DFT results

crystal, space group, case, method, result, expt.
scheelite-type KO4Re, -, -, r2SCAN+rVV10, net magnetic moment μ 0.00 Bohr magnetons per atom, -
chalcopyrite As2BeSi, #122, -, "a calculation of effective masses (r2SCAN on HSE06's structure, without spin-orbit coupling)", average effective mass of holes 0.36 m₀; lowest hole effective mass in any crystal direction 0.35 m₀; largest principal effective mass of holes 0.36 m₀; hole density-of-states effective mass 1.11 m₀; separation ΔE between the top valence band and the next lower band at the hole band edge 0.01 eV; minimum VB1–VB2 splitting over states near the VBM 0.00 eV, -
LiNiMnO4, Imma, -, HSE, calculated Eg 2.14 eV, -
AsCa2NZn, #69, -, HSE, ρ 4.23 g/cm3; E_hull (compound itself excluded from the hull) 62 meV per atom, -
pseudowollastonite-type O3SiSr, -, -, r2SCANh, net magnetic moment μ 0.00 Bohr magnetons per atom, -
AgLa6Pd2, #162, -, r²SCAN, maximum local magnetic moment 0.13 Bohr magnetons; saturation magnetization 0.10 T; unsigned degree of spin polarisation at EF 5 %, -
alpha-Ga2O3, -, -, PBE0, mean atomic volume 9.6 A^3/atom, "Ga2O3 (C2/m): volume = 10.44 Å³/atom (273 K, diffraction)"
Ca2O5W, #14, -, r2SCAN+rVV10, net magnetic moment μ 0.00 Bohr magnetons per atom, -
Mg3NiO4, #221, -, Boltzmann equation in r2SCAN, "off-diagonal share of the lattice thermal conductivity at room temperature from r2SCAN Boltzmann transport 1.57 %; average frequency-normalised phonon linewidth at room temperature (Boltzmann transport, r2SCAN) 0.79 %", -
GaMg2Ni2, #15, -, r²SCAN, E_form -0.28 eV/atom, -
Lu2WO6, P2/c, -, r²SCAN, "κL along a at room temperature (BTE, r2SCAN) 4.86 W m⁻¹ K⁻¹; lattice thermal conductivity along the b axis at room temperature (BTE, r2SCAN) 5.67 W m⁻¹ K⁻¹; r2SCAN BTE lattice thermal conductivity along c at room temperature 4.90 W m⁻¹ K⁻¹; κ-weighted median phonon MFP (r2SCAN, BTE, 300 K) 52.5 nm; κL (avg., isotopically pure, 300 K, r2SCAN-BTE) 5.08 W m⁻¹ K⁻¹; four-phonon contribution to the total scattering rate of heat-carrying phonons at room temperature (BTE, r2SCAN) 4.5 %", -
Ca2P3Pt7Sc, #119, -, r²SCAN, E_form -1.15 eV/atom, -
As4Os, #20, temperature: 300, "Boltzmann equation in PET-MAD, on a structure that the potential relaxed and DFT didn't", "average lattice thermal conductivity at room temperature from the Boltzmann transport equation with a machine-learned potential 15.02 W m⁻¹ K⁻¹; phonon thermal conductivity in the direction of highest conductivity at room temperature from Boltzmann transport calculations with an ML potential 16.19 W m⁻¹ K⁻¹; min. principal κL (300 K, BTE, MLIP) 13.69 W m⁻¹ K⁻¹; anisotropy factor κ_lat(max)/κ_lat(min) at room temperature from the BTE with MLIP force constants 1.18; isotopically pure mean κL at room temperature (MLIP, BTE) 15.08 W m⁻¹ K⁻¹; average phonon linewidth as a percentage of frequency at room temperature from a BTE calculation with a machine learning potential (MLP) 0.33 %", -
MgFeSn2O6, P1, -, r2SCAN+U, net magnetic moment μ 0.00 Bohr magnetons per atom, -
Cu2GaS3, #9, -, r²SCAN, mean atomic volume 18.2 A^3/atom, -
AlB2, #191, -, r²SCAN, net magnetic moment μ 0.00 Bohr magnetons per atom, -
LaS2Tl, #166, -, Boltzmann equation in r2SCAN, "off-diagonal share of the lattice thermal conductivity at room temperature from r2SCAN Boltzmann transport 6.20 %; lattice thermal conductivity anisotropy ratio κ_max/κ_min at room temperature (BTE, r2SCAN) 2.11; lowest principal lattice thermal conductivity at room temperature from the phonon Boltzmann equation with r2SCAN force constants 0.80 W m⁻¹ K⁻¹; average frequency-normalised phonon broadening at room temperature at the r2SCAN level 4.8 %; κl,avg at room temperature (r²SCAN) 1.38 W m⁻¹ K⁻¹", -
orthorhombic IrSi, -, -, GGA-PBEsol, frequency shift per unit pressure of the highest Gamma-point phonon 2.00 cm⁻¹ per GPa; mode Grüneisen parameter γi for the highest zone-centre optical mode 1.02; pressure coefficient of the highest-frequency Raman mode 4.55 cm⁻¹ per GPa; min. mode Gruneisen parameter at Γ (wavenumbers over 50 cm⁻¹) -0.11; B (hydrostatic compression) 220 GPa; frequency of the highest optical mode at q = 0 neglecting LO–TO splitting 431 cm^-1, -
CoFeZr, #74, -, "r2SCAN+DMFT at 600 K with a fixed double counting, paramagnetic, from the conductivity under 0.5 eV", DMFT plasma energy from the partial conductivity sum rule with a cutoff of 0.5 eV 4.34 eV, -
Na2CdSnS4, I-4, -, HSE, "phonon thermal conductivity along a at room temperature from the BTE with HSE06 force constants 2.36 W m⁻¹ K⁻¹; b-axis lattice thermal conductivity at room temperature (HSE06, phonon BTE) 2.36 W m⁻¹ K⁻¹; lattice thermal conductivity along the c axis at room temperature (BTE, HSE06) 2.53 W m⁻¹ K⁻¹; phonon mean-free-path at a normalised accumulated thermal conductivity of 0.5 at room temperature (Peierls–Boltzmann equation, HSE06) 35.7 nm; mean phonon thermal conductivity κph at room temperature for isotopically pure material (Boltzmann transport, HSE06) 2.43 W m⁻¹ K⁻¹; HSE06-BTE ratio of four-phonon to total scattering for heat-conducting modes at room temperature 15.5 %", -
Ag4O4Si, #86, -, "AMSET without the carriers' screening of phonons (r2SCAN's bands fitted to HSE06's, with spin-orbit coupling)", "μh (AMSET, 600 K) 4 cm²/(V s); maximum p-type power factor at 600 K from AMSET 5.5 μW/(cm K²); AMSET thermopower at 600 K for 10¹⁹ cm⁻³ hole doping 464 μV/K; maximum p-type thermoelectric figure of merit at 600 K (assumed κL) 0.28; μh (AMSET, 600 K, second-best axis) 5 cm²/(V s); hole POP scattering rate at 600 K (undoped crystal) 288.3 per ps", -
AgBaFSe, #129, -, rev-vdW-DF2, E_form -2.13 eV/atom, -
Nd3Rh3Si, #12, -, PBEsol with the coupling to phonons, γ 14.18 mJ/(mol K²), -
Li4N6Si2Sr3, #12, (001) facet, r²SCAN, E_surf 1.07 J/m², -